{"compound": "Li3V2SbO6", "space_group": "C2/m", "method": "DFT (r2SCAN)", "remark": "doubtful: it includes the strain energy of another functional's geometry", "formation energy per atom [eV per atom]": -2.1}
{"compound": "gallium bismuth oxide GaBiO4", "space_group": "P3_121", "method": "DFT (PBE)", "atomic volume [Å³ per atom]": 17}
{"compound": "tungsten niobium sulfide WNb3S8", "space_group": "P-6m2", "method": "GFN1-xTB (tight binding)", "density of states within about 0.4 eV of the Fermi energy [states/eV per atom]": 0.724}
{"compound": "lutetium osmium silicide LuOs2Si2", "space_group": "I4/mmm", "system": "-1.5% biaxial strain in the (100) plane", "method": "PET-OMat-S (machine-learned potential)", "strain energy [meV atom⁻¹]": 8.106, "average in-plane stress (tensile positive) [GPa]": -5.237}
{"compound": "AlB3N3Sb", "space_group": "P3m1", "method": "DFT (LDA)", "atomic volume [Å³ per atom]": 10}
{"compound": "Bi2Se2Te", "system": "2D sheet, -0.8% biaxial strain in its plane", "method": "DFT (LDA)", "lowest optical phonon frequency at Γ (imaginary shown as negative) [1/cm]": 43.39}
{"compound": "Ir-Cu-Al compound IrCu2Al", "space_group": "R3m", "system": "at 5 GPa", "method": "DFT (r2SCAN)", "volume change [%]": -2.371}
{"compound": "ZnGeCl6", "space_group": "R-3", "method": "DFT (PBE)", "C13 [GPa]": 20.75, "C33 [GPa]": 70.74, "C44 [GPa]": 14.77, "polycrystalline Poisson's ratio ν (Hill average)": 0.279, "speed of sound (longitudinal, polycrystalline) [km s⁻¹]": 3.786, "polycrystalline shear wave velocity [km s⁻¹]": 2.097}
{"compound": "copper tantalum selenide", "space_group": "P-43m", "method": "DFT (PBE)", "lowest optical phonon frequency at Γ (imaginary shown as negative) [1/cm]": 71.35}
{"compound": "ordered NaMg0.5Zn0.5As", "space_group": "P-4m2", "system": "-1% biaxial strain in the (001) plane", "method": "PET-MAD-S 1.6 (machine-learned potential)", "remark": "without LO-TO splitting", "maximum zone-center phonon frequency (no LO-TO splitting) [1/cm]": 315}
{"compound": "bismuth oxyselenide", "space_group": "I4/mmm", "system": "-2.4% uniaxial strain along [001]", "method": "MS2", "computed bandgap energy [eV]": 0.5}
{"compound": "sodium gadolinium nickel oxide NaGdNi6O8", "space_group": "R3", "method": "PBE+U", "formation energy per atom [eV per atom]": -1.4}
{"compound": "ordered Hf0.5Ti0.5O2", "space_group": "Pmmm", "method": "DFT (PBE)", "computed minimum direct band gap [eV]": 1.970}
{"compound": "CuOsCa2O6", "space_group": "Fm-3m", "system": "on the lattice of LiOsCa2O6", "method": "DFT (r2SCAN)", "density of states within about 0.2 eV of the Fermi energy [states/eV per atom]": 0.398, "spin polarisation of the electronic states near the Fermi level [%]": 25.60, "max. atomic spin moment ms [μ_B]": 0.976}
{"compound": "calcium magnesium arsenide CaMg2As2", "space_group": "P-3m1", "method": "HSE06@PBE", "computed minimum direct band gap [eV]": 2.406}
{"compound": "B3 zinc monoxide", "method": "PBEsol+U", "computed bandgap energy [eV]": 1.8, "lab value": "band gap 3.27 eV (zinc blende)"}
{"compound": "Na2CdSe2O6", "space_group": "R-3m", "method": "HSE06@PBE", "computed minimum direct band gap [eV]": 5.411}
{"compound": "ordered HfSnTe0.5S1.5Se2", "system": "2D sheet", "method": "rSCAN", "remark": "doubtful", "VBM depth below vacuum [eV]": 6.2}
{"compound": "VMoSe3S", "space_group": "P3m1", "method": "DFT (PBEsol)", "remark": "doubtful: it includes the strain energy of another functional's geometry", "formation energy per atom [eV per atom]": -0.8}
{"compound": "ordered PbS0.5Se0.5", "space_group": "R-3m", "method": "WC", "remark": "doubtful: it includes the strain energy of another functional's geometry", "formation energy per atom [eV per atom]": -0.5}
{"compound": "titanium(IV) oxide", "space_group": "P3_221", "method": "PBE0", "computed minimum direct band gap [eV]": 5.772, "lab value": "TiO2 (anatase, I41/amd): smallest direct gap 3.5 eV"}
{"compound": "BaTaSbO6", "space_group": "F-43m", "method": "MACE-MPA-0+D3(BJ) (machine-learned potential)", "lowest optical phonon frequency at Γ (imaginary shown as negative) [1/cm]": 131.0}
{"compound": "hcp platinum", "method": "GFN1-xTB (tight binding)", "remark": "doubtful: it relaxed to a cell whose proportions differ from the given one's by over 8%", "atomic volume [Å³ per atom]": 18, "lab value": "Pt (Fm-3m): volume 15.09 Å³/atom (diffraction)"}
{"compound": "antiperovskite La3AlC", "method": "DFT (PBEsol)", "density of states within about 0.2 eV of the Fermi energy [states/eV per atom]": 0.798, "arithmetic mean of the Voigt and Reuss shear moduli [GPa]": 34.69, "E_Hill [GPa]": 87.19, "C11 [GPa]": 108.5, "C12 [GPa]": 35.28, "C44 [GPa]": 33.45}